First-principles data

HfZrO₄ (hafnium zirconate), film, in (010) orientation,, ~7 Å slab cut parallel to {100} of the tetragonal parent structure, with S occupying the outermost O sites / revTPSS / computed band gap: 0.00 eV
monoclinic Ge₃Si₂C in Cm / PBEsol / lattice constant a: 12.21 Å / lattice constant b: 3.620 Å / lattice constant c: 5.224 Å / density: 4.539 g/cm³ / mean distance to the nearest neighbour: 2.102 Å / β of the conventional cell: 115.0 °
NiRu3Al4 in Im-3m, Pd substituting for Ni, 1 in 4 / r2SCAN / substitution energy: -0.57 eV
AlB2-type lutetium diboride, (112̄0) surface, film thickness 6.4 Å / r2SCAN (remark: doubtful) / density of states within about 0.2 eV of the Fermi level: 0.472 states/eV per atom
CdSiP2 in R3m, (11-20) surface, 3.9 Å film / SevenNet-0 (machine-learned potential) / surface energy: 0.20 J/m2
MnP-type nickel monogermanide, (100) surface, film thickness 5.3 Å / r2SCAN / work function: 4.63 eV
rhombohedral SbBr₃ (antimony(III) bromide) in R3̄, 2D sheet, layer count 1 / LDA / electron affinity: 4.23 eV
HfZr3O8 in P1 / MACE-MPA-0+D3(BJ) (machine-learned potential) / shear modulus (Hill average): 99.27 GPa / Young's modulus (Hill average): 257.2 GPa / highest zone-centre vibration of the computed cell: 685.7 cm⁻¹ / energy of mixing from HfO2 and ZrO2 in the Pca21 structure: 1.614 meV/atom / Poisson's ratio (Hill average): 0.296 / longitudinal speed of sound in a polycrystal: 6.996 km/s
monoclinic Si₂GeSn in Cm / SevenNet-0 (machine-learned potential) / volume: 24.4 Å³/atom
tetragonal Ru₂TaTi in P4/mmm, (110) surface, film thickness 4.4 Å / PBEsol / density of states within about 0.2 eV of the Fermi level: 0.795 states/eV per atom
monoclinic BiScSb₂Te₆ in Cm, 2D sheet, 3-layer / rVV10 / cleavage energy: 0.46 J/m2
FeNiB2 in Amm2, (010) surface, 4.4 Å film / PBE / density of states within about 0.2 eV of the Fermi level: 0.752 states/eV per atom / spin polarisation near the Fermi level: -24.49 % / largest spin moment on one atom: 2.142 μB
orthorhombic Al₂Ga₂PN₃ in Fmm2 / HSE06@PBE / computed smallest direct gap: 2.098 eV
ScInN2, (11-20) film, about 7 Å thick, with Y for the outermost Sc / HSE06 / ionization energy: 4.79 eV
orthorhombic LiC in Immm, with -1.2% equibiaxial strain applied parallel to (001) / r2SCAN / computed widest gap near the Fermi level: 3.529 eV / computed gap between filled and empty levels: 3.529 eV
fcc elemental tin, (111) surface, film thickness 11.2 Å / PBEsol / density of states within about 0.2 eV of the Fermi level: 0.550 states/eV per atom
hexagonal In₂SeS in P6₃mc, 2D sheet, 2-layer / PBE+D3(BJ) (remark: doubtful) / electron affinity: 4.84 eV
PtCo, film, in (110) orientation,, thickness ≈ 11 Å / PBE / net moment: 1.16 μB/atom
cubic PtRbCsCl₆ in F4̄3m, (110) surface, film thickness 11.0 Å / PBEsol / computed band gap: 1.81 eV
Janus PtSSe in P3m1, 2D sheet, layer count 1 / LDA (remark: doubtful) / ionization energy: 6.63 eV
B2AsSb in R3m, neutral Sb vacancy, 28-atom cell / HSE06+D3(BJ) / computed widest gap near the Fermi level: 0.705 eV / computed gap between filled and empty levels: 0.500 eV / net spin moment of the cell: 1 μB / largest spin moment on one atom: 0.347 μB
rhombohedral Nb₄LiNa₃O₁₂ in R3 / PBE / volume: 12.8 Å³/atom
orthorhombic Ta₂O₅ (tantalum(V) oxide) in Cmmm, (010) surface, film thickness 13.1 Å / PBE0@PBE / computed smallest direct gap: 4.406 eV; vs experiment: bulk Ta2O5 (Amm2): band gap = 4.0 eV (powder, diffuse reflectance)
hexagonal AuPt in P6̄m2, (112̄0) surface, film thickness 9.7 Å / PBEsol (remark: doubtful) / density of states within about 0.2 eV of the Fermi level: 0.664 states/eV per atom
YAs, (001) film, about 12 Å thick, with Lu for the outermost Y / HSE06 / computed band gap: 0.00 eV
rhombohedral Al₂InScO₆ in R3, W_Sc defect, 1 of 4 replaced / vdW-DF-C09 / net spin moment of the cell: 2.926 μB / largest spin moment on one atom: 2.152 μB
rhombohedral Ti₂CN in R3̄m, V_N⁰ defect, 28-atom simulation cell / PBEsol / density of states within about 0.4 eV of the Fermi level: 0.294 states/eV per atom
monoclinic InTeI in P2₁/c, 2D sheet, layer count 1 / revPBE+D3(BJ) / hole mass (harmonic mean over directions): 0.992 m_e
tetragonal YB₂C₂ in P4/mbm, La_Y defect, 1 of 8 replaced / rev-vdW-DF2 / density of states within about 0.4 eV of the Fermi level: 0.176 states/eV per atom
C15 Al₂Sr, V_Sr⁰ defect, 48-atom simulation cell / r2SCAN / mean outward shift of the defect site's first shell of neighbours: -0.021 Å / largest shift of a host atom: 0.188 Å
BeZnO2 in I-42d / PBE+U / computed widest gap near the Fermi level: 2.767 eV / computed gap between filled and empty levels: 2.767 eV
cubic IrSi₂ in Fm3̄m, Nᵢ⁰ defect, Si-rich limit, 48-atom supercell / PBEsol / defect formation energy: 0.78 eV